Li1 S6 Ta2 (#162), (10-11) face
functional: r²SCAN+D4
surface energy: 0.17 J m-2

Li1 O6 Sb1 Y2 (#146)
functional: r2SCAN
atomic volume: 13.0 Å3/atom

B1 Pt2 Y1 (#180)
functional: r2SCAN
B0: 171 GPa

F1 Gd1 O2 Sr1 (#62)
functional: r2SCAN
enthalpy of formation: -3.60 eV/atom

Cd1 In15 O24 (#13)
functional: r2SCAN
remark: the magnetic order is undecided
net spin moment: 0.03 Bohr magnetons per atom

In1 Pd1 Sn1 (#64), (201) face
functional: r2SCAN
E_vac − EF: 4.42 eV

Hf8 N12 Pb6 Sc7 (#12), (001) face
functional: r2SCAN
remark: on (001), next to Pb
r2SCAN H₂(g) dissociative chemisorption barrier: 1.72 eV
DFT-r2SCAN transition-state energy for bond cleavage in H₂: 1.72 eV
E_ads(dissociated H₂, adjacent fragments, r2SCAN): 1.43 eV

Ge1 O4 Ti1 (#65)
functional: r2SCAN
elastic shear modulus: 134 GPa
Young's modulus E: 338 GPa

B2 Ir3 Tb1 (#191), (21-31) face
functional: r2SCAN
E_vac − EF: 4.36 eV

2H-SiC
functional: HSE06+D3
calculated smallest direct gap: 5.11 eV
crystal density: 3.31 g cm⁻³
expt.: density = 3.2 g/cm³ (2H wurtzite, single crystal, X-ray density, X-ray diffraction); SiC (cubic, F-43m): smallest direct gap = 6.0 eV (300 K)

C1 Hf1 Te1 Zr2 (#62)
functional: r2SCAN
elastic shear modulus: 62 GPa
Young's modulus E: 158 GPa

Mg3 S4 V1 (#65)
functional: r2SCAN
atomic volume: 17.2 Å3/atom

Ba3 Pt1 Te2 (#70)
functional: r2SCAN
calculated smallest direct gap: 2.10 eV

La3 O1 (#167)
functional: r²SCAN, with faces that a learned potential relaxed and DFT didn't
E_form of a 5 nm particle from MLFF-relaxed slabs not re-relaxed in DFT: -1.276 eV/atom

Ba5IrO8 (P-1)
functional: HSE06
calculated smallest direct gap: 2.07 eV

TlPbIn9Hf3(BO3)14 (R3)
functional: r2SCAN
atomic volume: 11.3 Å3/atom

In3 O7 Ta1 (#2)
functional: HSEsol
enthalpy of formation: -2.07 eV/atom

S1 Sn1 (#198)
functional: DD-r²SCANH with spin-orbit coupling
calculated E_gap: 2.27 eV
expt.: S1 Sn1 (orthorhombic, Pnma): band gap = 1.08 eV

Ba2 N3 Nb1 (#15)
functional: HSE06
calculated E_gap: 2.95 eV

Cs1 Sn1 Te2 (#12)
functional: r²SCAN+rVV10
net spin moment: 0.00 Bohr magnetons per atom

Ga3 Pt2 (#164), (01-14) face
functional: r2SCAN
E_vac − EF: 4.61 eV

Bi2Se (P-3m1)
functional: r²SCAN+rVV10
B0: 36 GPa

Au5 Be10 Rh7 (#166)
functional: r2SCAN
B0: 179 GPa

C3 La8 N12 (#162), (2-1-12) face
functional: r2SCAN
remark: on (2−1−12), C next to La, H to N
E_ads(dissociated CH₄, adjacent fragments, r2SCAN): 0.01 eV

Cs3 K1 O8 W2 (#164)
functional: r²SCAN+U
atomic volume: 22.0 Å3/atom

Gd1 In7 S1 Se19 (#4)
functional: r²SCAN+rVV10
enthalpy of formation: -0.55 eV/atom

O3 Ru1 Sr1 (#63)
functional: r2SCAN
B0: 168 GPa
expt.: O3 Ru1 Sr1 (orthorhombic perovskite, Pnma): bulk modulus = 192 GPa (powder, 300 K, high-pressure XRD equation of state)

Cr1 Na3 O4 (#31)
functional: r2SCAN
crystal density: 2.65 g cm⁻³
energy above the lowest-energy combination of other phases: -18 meV atom⁻¹
cohesive energy: 4.25 eV/atom

Be5 Sb2 Te4 (#119)
functional: r²SCAN+rVV10
B0: 60 GPa

B2 Be1 N4 Si1 (#31)
functional: G0W0@r²SCAN
calculated minimum direct band gap (G0W0+SOC): 7.41 eV
calculated direct QP gap minus fundamental QP gap (G_0W_0, SOC included): 0.49 eV

Al4 C4 Zr1 (#164), start: HSE06
functional: G0W0@HSE06
lowest direct QP gap from one-shot GW starting from HSE06: 1.50 eV
minimum direct gap minus fundamental gap (G0W0 on HSE06): 0.85 eV

B3 O9 Sb1 Zn2 (#165)
functional: DD-r²SCANH with spin-orbit coupling
bandgap difference (lowest direct − fundamental, DD-r2SCANH): 0.53 eV